Calculated properties

Calculations on NpIr<sub>2</sub>Si<sub>2</sub> (space group P4/nmm, tetragonal) with DFT-HSE06 (remark: not the ground state) yield a mean density of states in a window of roughly ±0.2 eV centred on E<sub>F</sub> of 0.500 states/eV per atom, a DOS spin polarization near E<sub>F</sub> of 16.95 % and a largest local spin magnetic moment μ<sub>spin</sub> of 3.583 Bohr magnetons.
With HISS, we obtain for S<sub>N</sub> in U<sub>2</sub>N<sub>2</sub>Te (space group I4/mmm, tetragonal) (1 in 10) a net magnetic moment of the simulation cell (spin only) of 21 Bohr magnetons and a largest local spin magnetic moment μ<sub>spin</sub> of 1.638 Bohr magnetons.
Calculations on tetragonal double perovskite Ba<sub>2</sub>YTaO<sub>6</sub> with DFT-HSE06 yield an E<sub>f</sub> of -3.34 eV per atom.
With DFT-HSE06, we obtain for SrSnO<sub>3</sub>(110) surface (space group Cmcm, orthorhombic) (6.1 Å film) a valence band maximum below the vacuum level of 6.43 eV. In the lab, SrSnO3 (Pnma) shows an ionisation energy of 8.024 eV (film, 11 nm, in situ UPS).
With DFT-r2SCAN, we obtain for K<sub>3</sub>RbAl<sub>4</sub>As<sub>4</sub>O<sub>2</sub> (space group P1, triclinic) an E<sub>f</sub> of -1.34 eV per atom.
With EAM (force field), we obtain for Pd4Au7 (space group P-1) a volume of 16.1 Å³ per atom.
With DFT-HSE06, we obtain for Ni<sub>2</sub>AgAl<sub>3</sub>(110) surface (space group P4/mmm, tetragonal) (8.1 Å film) a work function φ of 4.66 eV.
With DFT-HSE06, we obtain for v<sub>Ir</sub><sup>0</sup> in LaIr<sub>2</sub>GeSi (space group I4mm, tetragonal) (25-atom cell, from the pure elements) (remark: doubtful: it includes the strain energy of another functional's geometry) a formation enthalpy of 2.21 eV.
With r²SCAN+rVV10, we obtain for LiNi<sub>2</sub>Si(110) surface (space group Fm-3m, cubic) (9.7 Å film) a work function φ of 4.07 eV.
Calculations on Zn substituting for Nb in fergusonite YNbO4 (space group C2/c) (1 in 4) with vdW-DF2 yield a net magnetic moment of the simulation cell (spin only) of 3 Bohr magnetons and a largest local spin magnetic moment μ<sub>spin</sub> of 0.621 Bohr magnetons.
With DFT-r2SCAN, we obtain for ZrAgZn<sub>2</sub>(110) surface (space group Fm-3m, cubic) (4.5 Å film) a mean density of states in a window of roughly ±0.2 eV centred on E<sub>F</sub> of 0.606 states/eV per atom.
With DFT-PBEsol, we obtain for Pb<sub>Sb</sub> (site 2 of 2) in La<sub>8</sub>Sb<sub>5</sub>Te (space group I-4, tetragonal) (1 in 10) a mean density of states in a window of roughly ±0.4 eV centred on E<sub>F</sub> of 0.913 states/eV per atom.
With DFT-r2SCAN, we obtain for Ga substituting for Zn (next to 3 Pd) in Ba4PdCuZn2 (space group P-6m2) (1 in 8) a substitution energy of -0.39 eV.
With vdW-DF3-opt2, we obtain for a (100) slab of Ba<sub>2</sub>MgAsSb (about 10 Å thick (on the ordered crystal's own axes), with Ca for the outermost Ba) a calculated bandgap of 0.76 eV.
Calculations on Lu<sub>Ti</sub> (8-fold site) in Ti<sub>5</sub>Si<sub>3</sub> (space group P6<sub>3</sub>/mcm, hexagonal) (1 in 20) with r²SCAN+SOC yield a mean density of states in a window of roughly ±0.4 eV centred on E<sub>F</sub> of 0.654 states/eV per atom.
With HSE06+D3(BJ), we obtain for Hf<sub>2</sub>Sn<sub>3</sub>Se<sub>10</sub> (space group C2/m, monoclinic) a mean density of states in a window of roughly ±0.4 eV centred on E<sub>F</sub> of 0.113 states/eV per atom.
With DFT-PBEsol, we obtain for TaGa2Al (space group I4/mmm) a mean density of states in a window of roughly ±0.2 eV centred on E<sub>F</sub> of 0.189 states/eV per atom, an average Fermi velocity of 3.409 10⁵ m/s, a Hill-averaged shear modulus G<sub>H</sub> of 96.66 GPa, a Young's modulus (Voigt–Reuss–Hill average) of 235.3 GPa, a C11 of 256.8 GPa and a C12 of 93.78 GPa.
With DFT-HSE06, we obtain for the (11-20) surface of Ga4BAs4Sb (space group R3m) (5.9 Å film) (remark: doubtful: it includes the strain energy of another functional's geometry) an E<sub>surf</sub> of 0.46 J/m².
Calculations on ZrAgAl(11-20) surface (space group P-6m2, hexagonal) (9.0 Å film) with DFT (LDA) yield a mean density of states in a window of roughly ±0.2 eV centred on E<sub>F</sub> of 1.004 states/eV per atom.
Calculations on a (110) film of BaVS3 (about 11 Å thick, with Se for the outermost S) with DFT-PBEsol yield a mean density of states in a window of roughly ±0.2 eV centred on E<sub>F</sub> of 0.651 states/eV per atom, a DOS spin polarization near E<sub>F</sub> of 67.65 % and a largest local spin magnetic moment μ<sub>spin</sub> of 0.642 Bohr magnetons.
With DFT-PBEsol, we obtain for ZrGeO<sub>4</sub> (space group P2<sub>1</sub>/c, monoclinic) an average electron effective mass of 0.53 mₑ.
Calculations on Se<sub>P</sub> in SrYPt<sub>2</sub>P<sub>2</sub> (space group P-3m1, trigonal) (1 in 8) with r²SCAN+SOC yield a mean density of states in a window of roughly ±0.4 eV centred on E<sub>F</sub> of 0.275 states/eV per atom.
Calculations on Tl<sub>2</sub>S<sub>2</sub>Te(110) surface (space group Cmc2<sub>1</sub>, orthorhombic) (11.9 Å film) with DFT-r2SCAN yield a valence band maximum below the vacuum level of 4.58 eV.
Calculations on Ga<sub>5</sub>PAs<sub>3</sub>Sb (space group Imm2, orthorhombic) with DFT (LDA) yield a calculated bandgap of 0.34 eV.